First-principles data

Within GGA-PBEsol, orthorhombic Ir6Cd3AlGa2 in Cmmm, #65 is found to have a bulk modulus of 209 GPa.
monoclinic Cs6H4IBr in C2/m, #12 was studied in AM05 (remark: doubtful: it includes the strain energy of another functional's geometry), where its energy of mixing from Cs3H2Br and Cs3H2I in the P-3m1 structure equals 2.365 meV/atom.
monoclinic Cs2Na3LiBiAs in Pm, #6 was studied in PET-OMat-S (machine-learned potential), where its energy of formation equals -0.39 eV per atom.
Within r²SCAN, V3MoSi2Ge2 in Pmm2 is found to have a volume of 14.0 Å³ per atom.
Measurements on unstrained NbCr2 (Fd-3m) find a density of 7.76 g/cm³. cubic Laves phase NbCr2 (+1.6% uniaxial strain along [001]) was studied in r²SCAN, where its density equals 7.886 g/cm³, its mean distance to the nearest neighbour equals 2.571 Å, its shortest distance from Nb to its first shell of neighbours equals 2.855 Å, its longest distance from Nb to its first shell of neighbours equals 2.998 Å and its mean transverse strain equals -0.617 %.
tetragonal RbLiMgCl4 in I4mm, #107 was studied in PET-OMat-S (machine-learned potential) (remark: without LO-TO splitting), where its top optical phonon equals 439 cm⁻¹.
As measured, unstrained ZnS (4H, P63mc) has a band gap of 3.85 eV. 4H-ZnS in P63mc (-1.2% uniaxial strain along [11-20]) was studied in HSE, where its calculated smallest direct gap equals 3.403 eV.
cubic Fr2TlGaCl6 in Fm-3m, #225 was studied in GGA-PBEsol, where its bulk modulus equals 23 GPa.
In experiments on SbSI (phase not stated), the formation enthalpy is -25.4 kcal/mol (vapour pressure measurement). Within r2SCAN+D3(BJ), monoclinic SbSI in C2/m, #12 is found to have an energy of formation of -0.53 eV per atom.
In the lab, InNbO4 (P2/c) shows a volume of 11.96 Å³/atom (diffraction). tetragonal InNbO4 in I4_1/a, #88 was studied in SevenNet-0 (machine-learned potential), where its volume equals 12.1 Å³ per atom.
Within PET-OMat-S (machine-learned potential), Ta2Ni in I4/mmm (remark: without LO-TO splitting) is found to have a top optical phonon of 200 cm⁻¹.
Within AM05, monoclinic Cs2KCo3Se6 in C2/m, #12 is found to have a calculated band gap of 0.46 eV.
tetragonal IrInO4 in I4_1md, #109 was studied in GGA-PBEsol, where its elastic constant C33 equals 395.7 GPa, its elastic constant C44 equals 77.25 GPa, its Poisson's ratio (Hill average) equals 0.372, its longitudinal speed of sound in a polycrystal equals 5.712 km/s, its transverse speed of sound in a polycrystal equals 2.576 km/s and its elastic Debye temperature equals 381.3 K.
tetragonal YRu2GeSi in I4mm, #107 was studied in r²SCAN (remark: without LO-TO splitting), where its top optical phonon equals 398 cm⁻¹.
Within r2SCAN+rVV10, chalcopyrite-type CuPN2 is found to have a calculated smallest direct gap of 2.392 eV.
orthorhombic Pb2BiInS5 in Cmc2_1, #36 (on the lattice of Ba2BiInS5) was studied in HSE, where its lowest optical phonon at the zone centre (negative if imaginary) equals -40.29 cm⁻¹.
Within optB88-vdW, rhombohedral Sc2Rh3In2 in R-3m, #166 is found to have a density of states within about 0.2 eV of the Fermi level of 0.501 states/eV per atom.
orthorhombic Mo4Ir3Pt in Cmm2, #35 was studied in HSE, where its energy of formation equals -0.37 eV per atom.
rhombohedral Ga4Al3PAs6 in R3m, #160 was studied in r²SCAN, where its calculated smallest direct gap equals 1.399 eV.
Within PET-MAD-S 1.6 (machine-learned potential), hexagonal ordered ScTe0.5S0.5 in P6_3/mmc, #194 is found to have a shear modulus (Hill average) of 49.41 GPa, a Young's modulus (Hill average) of 123.3 GPa, an elastic constant C11 of 130.6 GPa, an elastic constant C12 of 45.47 GPa, an elastic constant C13 of 59.01 GPa and an elastic constant C33 of 149.2 GPa.
tetragonal ordered Sn0.5Ge0.5As in I-42d, #122 was studied in PET-OMAD-S (machine-learned potential) (remark: doubtful: it relaxed to a cell whose proportions differ from the given one's by over 8%), where its volume equals 25.1 Å³ per atom.
Within GGA-PBEsol, cubic NbCo2Sn in Fm-3m, #225 is found to have an energy of formation of -0.17 eV per atom.
Within PET-OMat-S+D3(BJ) (machine-learned potential), trigonal BaAlSnH in P3m1, #156 (remark: without LO-TO splitting) is found to have a top optical phonon of 1304 cm⁻¹.
orthorhombic ordered NaLi2P0.5Sb0.5 in Pmm2, #25 was studied in PBEsol+D4 (remark: doubtful: it relaxed to a cell whose proportions differ from the given one's by over 8%), where its volume equals 19.5 Å³ per atom.
Within HSE, Mg2AgInS4 in Cm is found to have a calculated band gap of 1.74 eV.
Experimentally, MgTe (P63mc) has a volume of 32.42 Å³/atom (diffraction). wurtzite MgTe was studied in HSE, where its volume equals 33.7 Å³ per atom.
Within MACE-MPA-0 (machine-learned potential), BaLa in Cmmm (remark: doubtful: it relaxed to a cell whose proportions differ from the given one's by over 8%; without LO-TO splitting) is found to have a top optical phonon of 54 cm⁻¹.
Ga3AlP4 in P-4m2 (-0.75% biaxial strain in the (001) plane) was studied in GGA-PBEsol, where its calculated band gap equals 1.39 eV.
trigonal Mn3Co4Ge2 in P-3m1, #164 was studied in HISS, where its net moment equals 2.14 μB per atom.
Within r²SCAN, trigonal ordered Sn0.25Si0.75 in P3m1, #156 is found to have a lowest optical phonon at the zone centre (negative if imaginary) of 41.97 cm⁻¹.
Within r²SCAN, hexagonal Sr3AlPO3 in P6_3/mmc, #194 is found to have a calculated band gap of 1.28 eV.
Within HSE, rhombohedral Nb2AlC in R-3m, #166 is found to have a lowest optical phonon at the zone centre (negative if imaginary) of 169.1 cm⁻¹.